Computed values

When SrC2 (C2/c) is measured, the volume is 19.25 Å³/atom (diffraction). Within HSE06, SrC2-II [C2/c] is found to have a cell volume per atom of 19.3 Å³/atom. Li4TlY3O8 [P-4m2] was studied in r2SCAN, where its cell volume per atom equals 12.4 Å³/atom. In the lab, GdMg (Pm-3m) shows a volume of 27.96 Å³/atom (diffraction). Within r2SCAN, GdMg [P4/mmm] is found to have a cell volume per atom of 28.3 Å³/atom. GdPdPt3 [C2] was studied in r2SCAN, where its cell volume per atom equals 18.0 Å³/atom. Within r²SCAN+U, ordered Rb0.5Li0.5CrO2 [R-3m] is found to have a cell volume per atom of 10.8 Å³/atom. La2Hf4O11 [C2] was studied in r2SCAN, where its cell volume per atom equals 12.8 Å³/atom. Within r2SCAN, Cs3NiGe5 [R32] is found to have a cell volume per atom of 30.8 Å³/atom. K2TiO3 [Cmcm] was studied in r2SCAN, where its cell volume per atom equals 15.8 Å³/atom. Lu2MoO4(SeO3)2 [P-1] was studied in r2SCAN, where its cell volume per atom equals 13.0 Å³/atom. Within r2SCAN, ordered PdIn0.5Ga0.5 [P21/c] is found to have a cell volume per atom of 17.2 Å³/atom. Experimentally, TlBr (Pm-3m) has a volume of 31.52 Å³/atom (diffraction). Within r²SCAN+rVV10, rock-salt TlBr [Fm-3m] is found to have a cell volume per atom of 36.0 Å³/atom. Within r2SCAN, Ba2TaMoO6 [P-3m1] is found to have a cell volume per atom of 14.3 Å³/atom. Within r2SCAN, Ti5AuN2 [Cmmm] is found to have a cell volume per atom of 13.4 Å³/atom. As measured, Li2BeF4 (R-3) has a volume of 10.82 Å³/atom (diffraction). Within r2SCAN, Li2BeF4 [P-3m1] is found to have a cell volume per atom of 9.1 Å³/atom. Na2ZnO2 [P21/c] was studied in r2SCAN, where its cell volume per atom equals 12.9 Å³/atom. Ga2P3H3 [Cc] was studied in r2SCAN, where its cell volume per atom equals 16.6 Å³/atom. Within r²SCAN+U, CoTiSb2O6 [I-42d] is found to have a cell volume per atom of 15.5 Å³/atom. PaCo3B2 [P6/mmm] was studied in r2SCAN, where its cell volume per atom equals 10.8 Å³/atom. Ti5NbSb2 [P-4m2] was studied in PBE, where its cell volume per atom equals 17.9 Å³/atom. Within r²SCAN+rVV10, AcSn2Br7 [P21/m] is found to have a cell volume per atom of 31.1 Å³/atom. Sr2NiMnO5 [P4/mmm] was studied in r2SCAN, where its cell volume per atom equals 11.9 Å³/atom. Within r²SCAN+U, LaBiNi2O6 [P21/m] is found to have a cell volume per atom of 11.7 Å³/atom. Within r²SCAN+rVV10, K2Pb2S3 [I213] is found to have a cell volume per atom of 29.8 Å³/atom. Within PBE, BeBO2F [Cc] is found to have a cell volume per atom of 8.9 Å³/atom.